Q: What does DFT (PBEsol) give for Mg3Te2Se (Immm)?
A: The hole effective mass m_h* harmonically averaged over directions is 0.482 m0, the Voigt–Reuss–Hill shear modulus is 35.66 GPa, the VRH Young's modulus is 87.73 GPa, the isotropic Poisson ratio (VRH) is 0.230 and the speed of sound (longitudinal, polycrystalline) is 4.645 km s⁻¹.

Task: estimate the DFT (PBEsol) result for PtAl7 (Fmmm).
Answer: electronic density of states near the Fermi level (within about 0.2 eV) 0.333 states/eV per atom

Task: estimate the DFT (r2SCAN) result for CaAuSi3 (I4mm) (on the lattice of CaCuSi3).
Answer: average nearest-neighbour interatomic distance 2.530 Å and ⟨d⟩ from the Au site to its 5 NNs 2.429 Å

In the lab, unstrained BeS (F-43m) shows a band gap of 5.5 eV.
Q: What does DSH give for zinc-blende beryllium sulfide (F-43m) ((110) biaxial strain, ε = -0.75%)?
A: The computed band-gap energy is 4.54 eV.

Task: estimate the DFT (PBEsol) result for CuZr2 (C2/m) (external pressure of 5 GPa).
Answer: frequency of the lowest Γ-point optical mode (negative values denote imaginary frequencies) 94.64 cm^-1

Q: What does DFT (LDA) give for YTeBr (Pmmn) ((001) biaxial strain, ε = +2%)?
A: The atomic volume is 33.3 Å³ per atom.

Q: What does MACE-MPA-0+D3(BJ) (machine-learned potential) give for Sr3GeO (Imma)?
A: The formation energy is -1.57 eV/atom.

Task: estimate the hybrid DFT (HSE06) result for K2CaZnF6 (Fm-3m).
Answer: atomic volume 15.4 Å³ per atom

Task: estimate the hybrid DFT (HSE06) result for PdNi2Sn4 (R-3m) (external pressure of 8 GPa).
Answer: computed band-gap energy 0.00 eV

Q: What does DFT (LDA) give for Hf3TiIn (Imm2)?
A: The atomic volume is 19.8 Å³ per atom.

Q: What does BEEF-vdW give for MgThBr6 (P-31m)?
A: The hole effective mass m_h* harmonically averaged over directions is 2.367 m0, the Voigt–Reuss–Hill shear modulus is 4.44 GPa, the VRH Young's modulus is 11.52 GPa, the C11 is 13.32 GPa, the C12 is 4.15 GPa and the C13 is 2.60 GPa.

Q: What does DFT (r2SCAN) give for Au3Cu2In (P-6m2)?
A: The atomic volume is 16.5 Å³ per atom.

Q: What does DFT (r2SCAN) give for Pb5SnTe6 (C2/m) ((100) biaxial strain, ε = +1.5%)?
A: The total energy per atom referenced to zero strain is 2.976 meV/atom and the average in-plane stress (tensile positive) is 0.911 GPa.

Task: estimate the DFT (r2SCAN) result for Mg4HgSeTe4 (I-4).
Answer: atomic volume 32.4 Å³ per atom

Q: What does DFT (r2SCAN) give for Li3LaSb2 (P-3m1) (at the lattice parameters of Li3LaBi2) (remark: without LO-TO splitting)?
A: The highest Γ-point phonon frequency is 341 cm^-1.

Q: What does DFT (PBEsol) give for Sr2CuGe (R3m) (remark: doubtful)?
A: The bare c-axis plasma frequency ω_p,c is 0.770 eV and the ρ × λ parallel to the c axis is 139.7 10⁻¹⁶ Ω m².

Q: What does DFT (LDA) give for Mg4GeSe3S2 (Cm)?
A: The alloy formation enthalpy from the I4 parent compounds Mg4GeS5 and Mg4GeSe5 is 9.741 meV/atom.

Experiment gives AuCu (P4/mmm) a = 2.8, c = 3.67 Å (X-ray diffraction).
Q: What does DFT (r2SCAN) give for L10 AuCu (P4/mmm) (remark: doubtful: the k-mesh, or the interpolation on it, may be too coarse)?
A: The lattice constant a is 2.808 Å, the cell parameter along the c axis is 3.688 Å and the maximum distance from Cu to its first-shell neighbors is 2.808 Å.

Task: estimate the DFT (r2SCAN) result for Zr2PdZn3In2 (P-4m2) (at the lattice parameters of Zr2PdCu3In2).
Answer: bulk resistivity at room temperature 81.3 uOhm cm

Task: estimate the DFT (LDA) result for Sc2TiPtN (P4/mmm).
Answer: computed band-gap energy 0.00 eV

Q: What does r²SCAN-L give for In2Al3As4Sb (Cm)?
A: The computed E_g (direct) is 1.015 eV.

Q: What does Stillinger-Weber (force field) give for Cd6SeTe5 (P3m1)?
A: The atomic volume is 32.9 Å³ per atom.

Task: estimate the DFT (r2SCAN) result for Na3Li5Te4 (P-43m).
Answer: m_e* 0.40 m0

Task: estimate the DFT (PBEsol) result for Li3TlI4 (Cmmm).
Answer: orientationally averaged electronic relative permittivity ε_r,∞ 4.932 and zero-frequency electronic refractive index (directional average) 2.221

Q: What does rev-vdW-DF2 give for B3N2P (I-4m2) (remark: doubtful: it includes the strain energy of another functional's geometry)?
A: The formation energy is -0.61 eV/atom.

Task: estimate the DFT (PBEsol) result for CdIn4As4S (R3m).
Answer: atomic volume 27.6 Å³ per atom

Q: What does DFT (r2SCAN) give for Cs2K2TiTe4 (C222)?
A: The formation energy is -1.14 eV/atom.

Q: What does HSE12s give for Ta2NbWCu2 (Cmmm) (at the lattice parameters of Ta2NbWRu2)?
A: The electronic density of states near the Fermi level (within about 0.2 eV) is 0.458 states/eV per atom.

Task: estimate the DFT (r2SCAN) result for Cs4Pt2S2TeSe (Cm).
Answer: formation energy -1.05 eV/atom

Task: estimate the DD-r²SCANH result for ordered InSe2.5S0.5 (P1).
Answer: computed band-gap energy 1.59 eV

Task: estimate the DFT (PBEsol) result for BaLa2Zn3 (P4/mmm).
Answer: electronic density of states near the Fermi level (within about 0.2 eV) 0.878 states/eV per atom, Voigt–Reuss–Hill shear modulus 23.94 GPa, VRH Young's modulus 60.21 GPa, C11 62.48 GPa, C12 30.13 GPa and C13 30.58 GPa

Measurements on unstrained MgSiO3 (enstatite, Pbca) find a band gap of 8.8 eV (300 K, normal-incidence specular reflectance).
Q: What does hybrid DFT (HSE06) give for akimotoite (magnesium metasilicate) ([11-20]–[0001] shear strain: +6.75%)?
A: The computed E_g (direct) is 8.228 eV, the total energy per atom referenced to zero strain is 13.31 meV/atom and the σ_shear is 7.191 GPa.